DFT results

Crystal; Space group; System; Functional; Remark; Result; observed
monoclinic Mn3PtNi8; C2/m, no. 12; -; MACE-MPA-0 (machine-learned potential); -; "Hill shear modulus 102.1 GPa; VRH Young's modulus 260.0 GPa"; -
cubic BaTiO3; Pm-3m; -1% biaxial strain in the (001) plane; B3LYP; -; calculated band gap 3.32 eV; unstrained BaTiO3 (Pm-3m): band gap 3.41 eV (thermal gap from high-temperature equilibrium conductivity (above 600 C), conductivity minimum vs PO2)
orthorhombic MoAg; Cmmm, no. 65; -; PET-OMat-S (machine-learned potential); doubtful: it relaxed to a cell whose proportions differ from the given one's by over 8%; average volume per atom 16.4 Å^3/atom; -
wurtzite beryllium telluride; P63mc, no. 186; +0.75% uniaxial strain along [11-20]; LDA; -; average volume per atom 21.5 Å^3/atom; -
ferroselite (iron diselenide); -; +1.2% uniaxial strain along [010]; PBEsol; doubtful; "elastic strain energy 2.120 meV/atom; applied uniaxial stress (σ > 0 for tension) 3.638 GPa"; -
MgTe; P6422; -; HSE06@PBE; -; calculated lowest direct bandgap 2.397 eV; MgTe (F-43m): band gap 3.5 eV (quoted in the Experimental column of Table 1)
zincblende cadmium(II) telluride; F-43m, no. 216; -; PET-OMat-S (machine-learned potential); -; "polycrystalline longitudinal sound velocity 3.055 km/s; polycrystalline transverse sound velocity 1.521 km/s; Debye temperature from elastic constants 153.4 K"; longitudinal speed of sound 3.35 km/s (zincblende), transverse speed of sound 1.7 km/s (zincblende, 300 K), Debye temperature 160 K (zincblende, calorimetric, low-temperature limit)
TiVP4O14; P1; -; PBE; -; largest atomic spin magnetic moment 0.787 μB; -
orthorhombic CoNiGe2; Pmn21, no. 31; -2% biaxial strain in the (001) plane; PBE; -; "electronic DOS in a window of about ±0.2 eV centered on the Fermi energy 0.405 states/eV per atom; elastic strain energy 8.485 meV/atom; mean in-plane stress σ_∥ (positive = tensile) -4.972 GPa"; -
monoclinic GaAlSb2; Cm, no. 8; +3% uniaxial strain along [010]; PBE; -; calculated band gap 0.23 eV; -
paratellurite (tellurium(IV) oxide); -; -; r2SCAN+D3(BJ); -; m_e* 1.00 m0; -
fluorite cadmium difluoride; -; -; PBE; -; "density 6.042 g/cm3; ⟨d_NN⟩ 2.377 angstrom; lattice parameter a 5.489 angstrom; average distance from the Cd site to its 8 nearest neighbors 2.377 angstrom"; density 6.34 g/cm³ (single crystal), a = 5.411 Å (fluorite)
PbFCl-type BaFCl; -; -; PBE+D3(BJ); -; average volume per atom 23.5 Å^3/atom; volume 23.25 Å³/atom (diffraction)
tetragonal Ga4P3As; P-4m2, no. 115; -2.4% biaxial strain in the (001) plane; SevenNet-l3i5 (machine-learned potential); -; "elastic strain energy 8.133 meV/atom; mean in-plane stress σ_∥ (positive = tensile) -2.569 GPa"; -
triclinic Mn3Sn3GeO8; P1, no. 1; -; PBE+U; -; largest atomic spin magnetic moment 4.570 μB; -
BaCaTi2O6; Amm2; -1.5% biaxial strain in the (001) plane, other dimensions held; PBE; -; m_e* 0.73 m0; -